Simulation summary

Q: What does r2SCAN give for Rb2KTcO4 (I-4) (at 2.5 GPa)?
A: The calculated direct gap Eg,dir is 1.468 eV.

Task: estimate the PBE0-1/3 result for MgCd3SeTe3 (Pmm2) (+2% axial strain in the [010] direction).
Answer: calculated direct gap Eg,dir 2.909 eV

Q: What does PBEsol give for CdHgSn2S2 (Pm)?
A: The calculated density is 6.801 g/cc, the avg. NN distance rNN is 2.680 angstrom, the mean interatomic distance between mercury and its 6 nearest neighbouring atoms is 3.018 angstrom and the mean interatomic distance between cadmium and its 6 nearest neighbouring atoms is 3.004 angstrom.

Q: What does vdW-DF3-opt1 give for ZnIn2Se4 (P-42m) ((001) plane strained biaxially by +1%)?
A: The mean atomic volume is 27 A^3/atom.
Experimentally, unstrained ZnIn2Se4 (I-4) has a volume of 26.60 Å³/atom (diffraction).

Task: estimate the PBEsol result for B2 CsI (2 GPa).
Answer: B0 23 GPa
Experiment gives CsI (Pm-3m) at ambient pressure a bulk modulus of 12.6 GPa (adiabatic).

Task: estimate the PBEsol result for Co2Pt2IrAl (P4mm) (keeping the Co2Pt2NiAl lattice) (remark: without LO-TO splitting).
Answer: ω_max(Γ) 383 cm-1

Task: estimate the r2SCAN result for HfZr2TiO8 (P-42m) ((100) plane strained biaxially by +0.5%).
Answer: εs 30

Q: What does HLE16 give for Sc2GaAlN4 (P4/mmm)?
A: The conduction-band effective mass is 0.33 m_e.

Task: estimate the LDA result for MnRuPtAl (F-43m).
Answer: magnetization M 1.0 μB per atom

Task: estimate the PBEsol result for MgHg2Zn3Te6 (P3m1) (-2.4% axial strain in the [0001] direction).
Answer: min. optical phonon freq. at Γ (imag. as negative) 15.60 cm-1

Q: What does LDA give for B1 SrO (-2.4% axial strain in the [111] direction)?
A: The energy relative to the unstrained structure is 4.255 meV/atom and the applied uniaxial stress (σ > 0 for tension) is -3.264 GPa.

Q: What does SevenNet-l3i5 (machine-learned potential) give for MoIr2 (Cmcm)?
A: The E_f is -0.3 eV atom⁻¹.

Task: estimate the rMS-RPBEl result for MnFe3Al2 (Cmmm).
Answer: mean density of states in a window of roughly ±0.4 eV centred on EF 0.984 states/eV per atom, spin polarisation near the Fermi level 50.71 % and largest atomic spin magnetic moment 2.541 μ_B

Task: estimate the r2SCAN result for CuZn2BS4 (I-4).
Answer: mean atomic volume 17 A^3/atom

Task: estimate the HISS result for Ti5TaAl2C4 (P-3m1).
Answer: mean atomic volume 13 A^3/atom

Task: estimate the r2SCAN result for Ti2NbNi (Cmmm).
Answer: mean atomic volume 15 A^3/atom

Task: estimate the rSCAN result for Ti2GaSn (I-4m2).
Answer: calculated bandgap energy 0.0 eV

Q: What does PBEsol give for Pb2SiGe3 (Cm) (4 GPa) (remark: without LO-TO splitting)?
A: The ω_max(Γ) is 394 cm-1.

Task: estimate the r²SCAN+rVV10 result for Lu2RuNi3 (R-3m).
Answer: E_f -0.4 eV atom⁻¹

Q: What does r2SCAN give for AlInO2 (I4mm)?
A: The a-axis lattice constant is 3.633 angstrom, the cell length c is 9.090 angstrom, the calculated density is 4.811 g/cc, the avg. NN distance rNN is 1.980 angstrom, the shortest Al–X distance (X in the first shell) is 1.898 angstrom and the maximum distance from Al to its first-shell neighbors is 1.898 angstrom.

Task: estimate the HSE06 result for beta-cristobalite SiO2 (I-42d).
Answer: a-axis lattice constant 5.031 angstrom, cell length c 7.332 angstrom, calculated density 2.150 g/cc, avg. NN distance rNN 1.609 angstrom, shortest Si–X distance (X in the first shell) 1.609 angstrom and maximum distance from Si to its first-shell neighbors 1.609 angstrom
In the lab, SiO2 (I-42d) shows a = 5.07, c = 7.17 Å (β-cristobalite). In the lab, SiO2 (amorphous, fused quartz fiber) shows a density of 2.2 g/cm³.

Q: What does PBEsol give for Ga4P2AsSb (Pmm2)?
A: The B0 is 70 GPa.

Task: estimate the PBEsol result for Hg2PbGeP4 (I-4).
Answer: C44 40.47 GPa, ν (Hill average) 0.301, speed of sound (longitudinal, polycrystalline) 3.913 km s⁻¹, speed of sound (shear waves, polycrystal) 2.087 km s⁻¹ and Debye temperature from elastic wave velocities 239.8 K

Task: estimate the r2SCAN result for CsCuSe (Cmcm) (-2.4% uniaxial strain along [100]).
Answer: maximum distance from Se to its first-shell neighbors 2.268 angstrom and mean strain normal to the load axis 0.631 %